DFT results

Pb3Ge2Se5 [R-3m], at 0.5 GPa by DFT (PBEsol) → calculated bandgap 0.00 eV; vs experiment: Pb0.6Ge0.4Se (alloy, Fm-3m) at ambient pressure: band gap 0.4 eV (295 K, optical absorption edge)
ordered AlSb0.25As0.75 [P-43m], +1.5% axial strain in the [001] direction by hybrid DFT (HSE06) → calculated bandgap 1.37 eV
BaSrZr2O6 [Amm2], ε_biax = +1.5% in the (100) plane by HSE06@PBE → calculated bandgap 5.18 eV
SnZnS2 [P-6m2], at p = 1 GPa by GLLB-SC → calculated bandgap 0.68 eV
CuPt-ordered Ga0.5Al0.5As [R3m] by HSE06@PBE → calculated bandgap 1.61 eV
ordered Ga0.75Al0.25N [P3m1] by GW (G0W0@PBE) → calculated bandgap 3.60 eV; vs experiment: Ga0.75Al0.25N (alloy): optical gap 4.2 eV (film, nanostructure, 10 K, approximate absorption edge, waveguide layer in GaN quantum dot heterostructure, photoluminescence excitation)
TaNbC2 [P-6m2], on the lattice of TaNbN2 by WC → calculated bandgap 0.00 eV
CsPbClBr2 [P4/mmm], at p = 0.5 GPa by WC → calculated bandgap 1.44 eV; vs experiment: CsPbClBr2 (phase not stated) at ambient pressure: band gap 2.57 eV (polycrystal)
KVS2 [R3m] by DFT (r2SCAN) (remark: doubtful: the gap is so narrow that the bands may be crossed or inverted) → calculated bandgap 0.12 eV
Ca2MgMoO6 [I4/m] by DFT (LDA) → calculated bandgap 2.27 eV
wurtzite cadmium sulfide, ε_biax = +1.6% in the (0001) plane by hybrid DFT (HSE06) → calculated bandgap 1.87 eV; vs experiment: unstrained CdS (hexagonal, P63mc): band gap 2.42 eV
ScN [P63mc], on the lattice of GaN by HSEsol → calculated bandgap 4.03 eV; vs experiment: unstrained ScN (Fm-3m): band gap 0.9 eV
TaW2Mo [P2/m], +2% axial strain in the [010] direction by DFT (PBE) → calculated bandgap 0.00 eV
LiBeAs [P63/mmc], on the lattice of LiBeSb by HSE06@PBE → calculated bandgap 2.09 eV
SnGeSi [Cm], +1.6% biaxial strain in the (100) plane by optB88-vdW → calculated bandgap 0.00 eV
Mg5Co9P7 [P-6], -1% uniaxial strain along [0001] by DFT (LDA) → calculated bandgap 0.00 eV